According to WC, Na2TaNbO6 (R3, No. 146) (4 GPa) has a calculated minimum vertical band gap of 2.595 eV. According to LDA, fcc copper has a bulk modulus K of 200 GPa. In experiments on it, the bulk modulus is 140 GPa (293 K, soft). At the SevenNet-0 (machine-learned potential) level, Ir3Ni3Cd8 (C2/m) shows a G_Hill of 21.56 GPa and a polycrystalline Young's modulus (Hill) of 60.01 GPa. According to PBE+rVV10L, Ti2NbVO8 (Immm, No. 71) (-2.4% biaxial strain in (010), no Poisson relaxation) has a DOS near EF (about ±0.4 eV) of 0.351 states/eV per atom, a spin polarisation in the vicinity of the Fermi level of 69.63 % and a largest local spin magnetic moment μ_spin of 1.423 μ_B. According to r2SCAN, face-centered cubic cobalt has a DOS near EF (about ±0.2 eV) of 0.645 states/eV per atom, a Fermi velocity averaged over the Fermi surface of 5.393 10⁵ m/s, a spin polarisation in the vicinity of the Fermi level of -60.78 % and a largest local spin magnetic moment μ_spin of 1.870 μ_B. Experiment gives Co (cubic close-packed (fcc), nanocrystalline, Fm-3m) an ordered moment of 1.8 μB (film, 21.6 nm, for Co, 300 K, SQUID magnetometry). According to LDA, TaWCrC (P-3m1, No. 164) (P-3m1-ordered, unlike-pair fraction 0%) has a cell parameter a of 2.975 Å, a c lattice constant of 13.12 Å, a crystal density of 14.17 g cm⁻³ and an average distance from each atom to its closest neighbor of 2.252 Å. According to HSE06@PBE, zincblende beryllium sulphide (F-43m, No. 216) has a calculated energy band gap of 4.10 eV. Measurements on BeS (F-43m) find a band gap of 5.5 eV. According to HSE06@PBE, a sheet of WRe2S6 has a calculated energy band gap of 0.97 eV. According to PBE, SiO2 (silicon dioxide) (P6222, No. 180) ((0001) biaxial strain, ε = -2%) has a strain energy of 5.338 meV per atom and a mean biaxial stress (tension positive) of -2.868 GPa. At the HSE06 level, face-centered cubic strontium shows a calculated energy band gap of 0.00 eV. In the lab, it shows a band gap of 0 eV (a metal, no gap). According to PBEsol, TaPd (P4/nmm, No. 129) (remark: doubtful: it includes the strain energy of another functional's geometry) has a formation enthalpy of -0.36 eV per atom. According to revPBE, Li2PbGeS4 (I-4) has a calculated energy band gap of 1.38 eV. Measurements on Li2PbGeS4 (tetragonal, I-42m) find a band gap of 2.41 eV.